CaSnSb2 (I-42d, #122) by PET-OMAD-S (machine-learned potential) (remark: without LO-TO splitting) => top zone-centre optical mode 204 cm⁻¹
Pd3IrGe4 (C2/m) by DFT (PBEsol) (remark: without LO-TO splitting) => top zone-centre optical mode 236 cm⁻¹
In5C3As (P63mc, #186) by SevenNet-0 (machine-learned potential) (remark: without LO-TO splitting) => top zone-centre optical mode 555 cm⁻¹
Cd2AuGaSe4 (I-42m, #121) by PET-MAD-S 1.6 (machine-learned potential) (remark: without LO-TO splitting) => top zone-centre optical mode 231 cm⁻¹
In2LaPt (Cmcm, #63) by PET-MAD-S 1.6 (machine-learned potential) (remark: without LO-TO splitting) => top zone-centre optical mode 150 cm⁻¹
InGaPAs (Pmn21, #31) by MACE-MPA-0 (machine-learned potential) (remark: without LO-TO splitting) => top zone-centre optical mode 335 cm⁻¹
Na2Zn2BiAs (P-4m2) by r2SCAN meta-GGA (remark: without LO-TO splitting) => top zone-centre optical mode 234 cm⁻¹
Ir2PtPd (P4/mmm) by HSE06 hybrid DFT (remark: without LO-TO splitting) => top zone-centre optical mode 210 cm⁻¹
Ta5Nb5Mn2 (Pmm2, #25), Pmm2-ordered, unlike-pair fraction 52% by MACE-MPA-0 (machine-learned potential) (remark: without LO-TO splitting) => top zone-centre optical mode 228 cm⁻¹
CoPdS3 (R3c, #161) by PET-OMAD-S (machine-learned potential) (remark: without LO-TO splitting) => top zone-centre optical mode 387 cm⁻¹
C18H10O4 (P-1) by r2SCAN+D3(BJ) (remark: without LO-TO splitting) => top zone-centre optical mode 3203 cm⁻¹
CoNi2Ag3In6 (Pm) by SevenNet-0 (machine-learned potential) (remark: without LO-TO splitting) => top zone-centre optical mode 211 cm⁻¹
ReFe2Si (Fm-3m, #225) by PET-OMat-S (machine-learned potential) (remark: without LO-TO splitting) => top zone-centre optical mode 283 cm⁻¹
Au4Ag3In3Sn2 (R3m, #160) by PET-OMat-S (machine-learned potential) (remark: without LO-TO splitting) => top zone-centre optical mode 138 cm⁻¹
Ga5Al3Te3Se5 (P3m1, #156) by MACE-MPA-0+D3(BJ) (machine-learned potential) (remark: without LO-TO splitting) => top zone-centre optical mode 408 cm⁻¹
Fe2Pt5Zn (I4/mmm, #139) by MACE-MPA-0 (machine-learned potential) (remark: without LO-TO splitting) => top zone-centre optical mode 242 cm⁻¹
SrCd2Sn2 (P21/m, #11) by DFT (PBEsol) (remark: without LO-TO splitting) => top zone-centre optical mode 178 cm⁻¹
HfNiSi3 (P2/m, #10) by DFT (PBEsol) (remark: without LO-TO splitting) => top zone-centre optical mode 526 cm⁻¹
C34H26 (P-1, #2), at 1 GPa by r2SCAN+D3(BJ) (remark: without LO-TO splitting) => top zone-centre optical mode 3215 cm⁻¹
V2MoPb (Ama2) by SevenNet-0 (machine-learned potential) (remark: without LO-TO splitting) => top zone-centre optical mode 208 cm⁻¹
TaPtSi (P-62m, #189) by SevenNet-l3i5 (machine-learned potential) (remark: without LO-TO splitting) => top zone-centre optical mode 427 cm⁻¹
NaBaCdBi (F-43m, #216) by DFT (PBEsol) (remark: without LO-TO splitting) => top zone-centre optical mode 122 cm⁻¹
Mn3Au5 (P4/mmm) by PET-OMat-S (machine-learned potential) (remark: without LO-TO splitting) => top zone-centre optical mode 184 cm⁻¹
La2Pt2Pd2P3 (I-4m2) by PET-MAD-S 1.6 (machine-learned potential) (remark: without LO-TO splitting) => top zone-centre optical mode 337 cm⁻¹
Mo2Ir3Ni3 (P-6m2, #187) by PET-OMat-S (machine-learned potential) (remark: without LO-TO splitting) => top zone-centre optical mode 235 cm⁻¹
Cu2AlBSe4 (I-4, #82) by PET-OMAD-S+D3(BJ) (machine-learned potential) (remark: without LO-TO splitting) => top zone-centre optical mode 563 cm⁻¹
BNH2 (P43212, #96), at 0.5 GPa by HSE06+D3(BJ) (remark: without LO-TO splitting) => top zone-centre optical mode 3647 cm⁻¹ [observed: BNH2 (P43212) at ambient pressure: highest zone-centre phonon = 3442 cm⁻¹ (105 K, ATR infrared spectroscopy)]
AuCu2Al (F-43m, #216) by EAM (force field) (remark: without LO-TO splitting) => top zone-centre optical mode 235 cm⁻¹
Cu2PbSe2Te (Imm2, #44) by PET-OMat-S (machine-learned potential) (remark: without LO-TO splitting) => top zone-centre optical mode 197 cm⁻¹
MnAu6Cd (C2/m) by MACE-MPA-0 (machine-learned potential) (remark: without LO-TO splitting) => top zone-centre optical mode 142 cm⁻¹
GdCoGe3 (I4mm, #107) by DFT (PBEsol) (remark: without LO-TO splitting) => top zone-centre optical mode 316 cm⁻¹
matlockite-type BaFI by DFT (PBEsol) (remark: without LO-TO splitting) => top zone-centre optical mode 244 cm⁻¹